Computed values

| Formula | Space group | System | experiment | Functional | Result |
|---|---|---|---|---|---|
| PbTiCSn | P3m1 | - | - | rev-vdW-DF2 | a-axis length 3.428 Å; c-axis lattice parameter 25.22 Å; density 7.489 g/cm^3; average distance from each atom to its closest neighbor 2.362 Å; shortest Pb–X distance (X in the first shell) 2.857 Å; longest Pb–neighbour distance in the first coordination sphere 3.674 Å |
| WC-type MoP | - | - | a = 3.23, c = 3.207 Å (WC type, hexagonal), density = 7.34 g/cm³ | PBEsol | a-axis length 3.209 Å; c-axis lattice parameter 3.173 Å; density 7.449 g/cm^3; average distance from each atom to its closest neighbor 2.439 Å; shortest P–X distance (X in the first shell) 2.439 Å; longest P–neighbour distance in the first coordination sphere 2.439 Å |
| In4P2AsSb | Pmm2 | +1.5% uniaxial strain along [010] | - | PBE | a-axis length 4.441 Å; unit-cell parameter b 4.371 Å; c-axis lattice parameter 12.27 Å; density 5.004 g/cm^3; average distance from each atom to its closest neighbor 2.659 Å; shortest Sb–X distance (X in the first shell) 2.816 Å |
| TiSi | Cmmm | - | TiSi (orthorhombic, Pnma): density = 4.34 g/cm³ (printed as specific gravity) | PBE | a-axis length 3.657 Å; unit-cell parameter b 4.181 Å; c-axis lattice parameter 3.811 Å; density 4.329 g/cm^3; average distance from each atom to its closest neighbor 2.641 Å |
| orthorhombic ZnSiN2 | Pna21 | (001) in-plane biaxial strain of +0.5% | ZnSiN2 (Pna21): a = 5.246, b = 6.28, c = 5.022 Å (powder XRD, on the paper's own axes) | r2SCAN | a-axis length 5.263 Å; unit-cell parameter b 6.289 Å; c-axis lattice parameter 5.014 Å; density 4.862 g/cm^3; average distance from each atom to its closest neighbor 1.817 Å; shortest Si–X distance (X in the first shell) 1.738 Å |
| Ti2Fe4SnC | P4/mmm | at 8 GPa | - | PBEsol | a-axis length 3.935 Å; c-axis lattice parameter 5.724 Å; density 8.429 g/cm^3; average distance from each atom to its closest neighbor 2.393 Å; shortest Sn–X distance (X in the first shell) 2.521 Å; longest Sn–neighbour distance in the first coordination sphere 2.862 Å |
| ordered Sn1.5Ge0.5SiN4 | Pm | (001) in-plane biaxial strain of -2.25% | - | PBE | a-axis length 8.146 Å; unit-cell parameter b 3.135 Å; c-axis lattice parameter 8.422 Å; density 5.201 g/cm^3; average distance from each atom to its closest neighbor 1.845 Å; shortest Sn–X distance (X in the first shell) 1.978 Å |
| GaAlSe3 | C2/m | - | - | PBE | a-axis length 16.45 Å; unit-cell parameter b 3.853 Å; c-axis lattice parameter 7.461 Å; density 4.807 g/cm^3; average distance from each atom to its closest neighbor 2.467 Å; angle β between the conventional lattice vectors a and c 102.8 deg |
| ordered Co2Si0.75Ge0.25 | Pm | uniaxial strain ε = -3% along [010] | - | PBEsol | a-axis length 4.883 Å; unit-cell parameter b 3.581 Å; c-axis lattice parameter 7.109 Å; density 8.393 g/cm^3; average distance from each atom to its closest neighbor 2.274 Å; shortest Ge–X distance (X in the first shell) 2.298 Å |
| LaFeSn2 | Cmcm | - | - | PBE | a-axis length 4.589 Å; unit-cell parameter b 17.52 Å; c-axis lattice parameter 9.683 Å |
| HfWCN | P3m1 | uniaxial strain ε = +1% along [0001] | - | PBEsol | a-axis length 2.967 Å; c-axis lattice parameter 5.828 Å; density 14.51 g/cm^3; average distance from each atom to its closest neighbor 2.209 Å; shortest W–X distance (X in the first shell) 2.161 Å; longest W–neighbour distance in the first coordination sphere 2.190 Å |
| Ti2W5 | Fmmm | - | - | PBEsol | a-axis length 3.146 Å; unit-cell parameter b 4.485 Å; c-axis lattice parameter 31.11 Å; density 15.36 g/cm^3; average distance from each atom to its closest neighbor 2.716 Å; shortest W–X distance (X in the first shell) 2.705 Å |
| PbSnHf2O6 | P4/mmm | at 3 GPa | - | PBEsol | a-axis length 4.079 Å; c-axis lattice parameter 8.158 Å; density 9.529 g/cm^3; average distance from each atom to its closest neighbor 2.207 Å; shortest Sn–X distance (X in the first shell) 2.877 Å; longest Sn–neighbour distance in the first coordination sphere 2.884 Å |
| Ga2ScN3 | P63mc | - | - | PBE | a-axis length 3.317 Å; c-axis lattice parameter 16.02 Å; density 4.929 g/cm^3; average distance from each atom to its closest neighbor 1.993 Å; shortest Ga–X distance (X in the first shell) 1.966 Å; longest Ga–neighbour distance in the first coordination sphere 2.011 Å |
| InBr | - | 2D sheet | - | PBE | a-axis length 4.657 Å; average distance from each atom to its closest neighbor 3.023 Å; vertical distance between the top and bottom atoms 3.420 Å |
| BiSbSe3 | R3m | - | - | r2SCAN | a-axis length 4.095 Å; c-axis lattice parameter 28.04 Å; density 6.945 g/cm^3; average distance from each atom to its closest neighbor 2.837 Å; shortest Se–X distance (X in the first shell) 2.807 Å; longest Se–neighbour distance in the first coordination sphere 3.284 Å |